Simulation summary

compound & symmetry & theory & atomic volume [Å3/atom] & measured \\
\hline
Ra$_4$BiAsO & #129 & r²SCAN & 40 & - \\
Cs$_4$PtCN$_2$ & #12 & r²SCAN & 34 & - \\
TlLaHf2S6 & Pmn21 & r2SCAN+rVV10 & 23 & - \\
Na$_2$HfS$_3$ & #12 & r2SCAN+rVV10 & 20 & - \\
MnAlGe & P4/nmm & PBE & 13 & volume 15.15 Å³/atom (diffraction) \\
RbAg$_3$O$_2$ & #66 & r²SCAN & 23 & - \\
potassium hexabromostannate (K$_2$SnBr$_6$) & #146 & r2SCAN+rVV10 & 37 & - \\
CaRhTeO$_6$ & #149 & r²SCAN & 13 & - \\
CaTi$_2$O$_5$ & #2 & r²SCAN & 11 & - \\
KZnInAs2 & I-4m2 & HSEsol & 26 & - \\
Nb$_2$Ir$_2$BeGa$_2$ & #115 & r²SCAN & 16 & - \\
ThCr2Si2-type LuIr$_2$Si$_2$ & #139 & PBE & 16 & - \\
trirutile LiTaWO$_6$ & - & HSE06 & 11 & - \\
RhI$_2$Cl & #12 & r2SCAN+rVV10 & 30 & - \\
PrBi2 & Cmce & r²SCAN & 33 & - \\
CeIr$_3$ & #221 & PBE & 17 & CeIr3 (R-3m): volume 17.65 Å³/atom (diffraction) \\